r2SCAN gives Bi4Ti3O12 in Cc (remark: without LO-TO splitting) an ω_max(Γ) of 861 cm-1. r²SCAN+U predicts that ScWO4 in Cmmm (remark: without LO-TO splitting) has an ω_max(Γ) of 836 cm-1. r²SCAN+rVV10 gives AsTeS2 in P1 (remark: without LO-TO splitting) an ω_max(Γ) of 372 cm-1. r2SCAN gives CaZn(AsO4)(OH) in P212121 (remark: without LO-TO splitting) an ω_max(Γ) of 3424 cm-1. r²SCAN+rVV10 predicts that MgHg4Te5 in P3m1 (remark: without LO-TO splitting) has an ω_max(Γ) of 269 cm-1. r²SCAN+rVV10 predicts that In2SnSe4 in C2/m (remark: has imaginary modes; without LO-TO splitting) has an ω_max(Γ) of 193 cm-1. r²SCAN+U+rVV10 predicts that Cs2CuMnCl6 in P4/nmm (remark: without LO-TO splitting) has an ω_max(Γ) of 305 cm-1. r²SCAN+rVV10 predicts that BiSbTe3 in P2/m (remark: without LO-TO splitting) has an ω_max(Γ) of 161 cm-1. In the lab, BiSbTe3 (alloy, R-3m) shows a highest zone-centre phonon of 155.5 cm⁻¹ (Raman). r²SCAN+rVV10 gives I-AuBr (remark: has imaginary modes; without LO-TO splitting) an ω_max(Γ) of 241 cm-1. r²SCAN+U+rVV10 gives Fe2(C2O4)(HPO4)2·2H2O in P-1 (remark: without LO-TO splitting) an ω_max(Γ) of 3448 cm-1. r²SCAN+U gives Ca2MoF8 in C2/m (remark: without LO-TO splitting) an ω_max(Γ) of 573 cm-1. r²SCAN+U predicts that MnZr4(PO4)6 in R-3 (remark: without LO-TO splitting) has an ω_max(Γ) of 1251 cm-1. r2SCAN gives AgCrSe2 in R3m (remark: without LO-TO splitting) an ω_max(Γ) of 285 cm-1. In the lab, it shows a highest zone-centre phonon of 263.7 cm⁻¹ (single crystal, in the basal plane, 14 K, infrared reflectivity). r²SCAN+U gives CoRhF6 in P-1 (remark: without LO-TO splitting) an ω_max(Γ) of 574 cm-1. r²SCAN+rVV10 predicts that AgMn2GeTe4 in I-42m (remark: without LO-TO splitting) has an ω_max(Γ) of 194 cm-1. r²SCAN+rVV10 gives BaLa2Se4 in Cmcm (remark: without LO-TO splitting) an ω_max(Γ) of 206 cm-1.